- FrRhF6 in R-3: DFT-r2SCAN maximum spin moment within an atomic sphere 1.02 Bohr magnetons
- CeIn3 in Pm-3m: DFT-r2SCAN maximum spin moment within an atomic sphere 0.96 Bohr magnetons; vs observed: ordered moment = 0.5 μB (cubic AuCu3 type, for Ce, neutron diffraction)
- RbGdHgTe3 in Cmcm: r2SCAN+rVV10 maximum spin moment within an atomic sphere 7.02 Bohr magnetons, energy by which the best altermagnetic configuration is favored over the best non-altermagnetic one -0.8 meV per magnetic atom
- Na3Fe3(PO4)4 in C2/c: r2SCAN+U maximum spin moment within an atomic sphere 4.02 Bohr magnetons, energy by which the best altermagnetic configuration is favored over the best non-altermagnetic one -4.2 meV per magnetic atom
- Tl3AcPu2Se6 in C2/m: r2SCAN+rVV10 maximum spin moment within an atomic sphere 4.83 Bohr magnetons
- RaMn2P2 in I4/mmm: DFT-r2SCAN maximum spin moment within an atomic sphere 3.75 Bohr magnetons
- Cr3Rh in Pm-3n: DFT-r2SCAN maximum spin moment within an atomic sphere 2.42 Bohr magnetons
- LiGdSe2 in R-3m: DFT-r2SCAN maximum spin moment within an atomic sphere 6.99 Bohr magnetons